Computed values

When AlGaSe3 (aluminum gallium selenide) (R32) is calculated with DFT-PBE, the V/N is 21.7 A^3/atom.
When RuNiSi2 (ruthenium nickel silicide) (P2_1) is calculated with DFT-r2SCAN (remark: doubtful: it includes the strain energy of another functional's geometry), the enthalpy of formation is -0.58 eV atom⁻¹.
We ran DFT (LDA) on CoNiSi4 (cobalt nickel silicide) (R-3m) (-2% uniaxial strain along [11-20]) and found that its near-Fermi-level density of states (DOS, window half-width ≈ 0.4 eV) is 0.207 states/eV per atom.
When the Ru-Co-Cu compound RuCo2Cu (Cm) is calculated with DFT-r2SCAN, the near-Fermi-level density of states (DOS, window half-width ≈ 0.2 eV) is 0.773 states/eV per atom, the mean Fermi speed is 3.207 10⁵ m/s, the spin polarization near EF is -25.08 % and the largest atomic spin magnetic moment is 1.958 μ_B.
We ran GFN1-xTB (tight binding) on Bi2Te3 (bismuth telluride) (R-3m) (-1.2% biaxial strain in the (0001) plane) (remark: without LO-TO splitting) and found that its highest phonon wavenumber at q = 0 (without LO–TO splitting) is 179 cm⁻¹. In experiments on unstrained Bi2Te3 (tetradymite, R-3m), the highest zone-centre phonon is 134 cm⁻¹ (Raman spectroscopy).
When w-InN is calculated with DFT-r2SCAN, the Voigt–Reuss–Hill shear modulus is 56.92 GPa, the isotropic Young's modulus in the Voigt–Reuss–Hill (VRH) scheme is 150.1 GPa, the elastic stiffness c11 is 221.6 GPa, the elastic stiffness c12 is 108.3 GPa, the elastic stiffness c13 is 88.66 GPa and the elastic stiffness c33 is 226.6 GPa. As measured, it has a C12 of 104 GPa (298 K). As measured, InN (P63mc) has a C11 of 225 GPa (film, grazing-incidence inelastic x-ray scattering), a C13 of 108 GPa (film, grazing-incidence inelastic x-ray scattering) and a C33 of 265 GPa (film, grazing-incidence inelastic x-ray scattering).
When ordered In0.5Ga0.5Sb (P3m1) is calculated with DFT (LDA), the V/N is 30.3 A^3/atom.
When InTaS2Se2 (Pm) (-0.5% biaxial strain in the (100) plane) is calculated with r2SCAN+rVV10, the calculated Eg (direct) is 0.357 eV.
When SnZr2O6 (tin zirconium oxide) (C2) is calculated with DFT-PBEsol, the θD from elastic constants is 173.8 K.
We ran r2SCAN+D3(BJ) on TaMo2ReS8 (tantalum molybdenum rhenium sulfide) (P2/m) and found that its lattice parameter a is 5.596 Å, its unit cell dimension b is 3.235 Å, its unit-cell parameter c is 12.13 Å, its ρ is 6.237 g cm⁻³, its average nearest-neighbour interatomic distance is 2.417 Å and its β (conventional cell) is 98.67 degrees.
We ran DFT-r2SCAN on 2H-GeC and found that its ρ is 5.892 g cm⁻³, its average nearest-neighbour interatomic distance is 1.976 Å, its lattice parameter a is 3.222 Å, its unit-cell parameter c is 5.306 Å and its shortest Ge nearest-neighbor distance is 1.976 Å.
When InGaAl4N6 (indium gallium aluminum nitride) (Cm) is calculated with SevenNet-l3i5 (machine-learned potential), the lowest zone-center optical phonon frequency (negative if imaginary) is 110.9 cm⁻¹.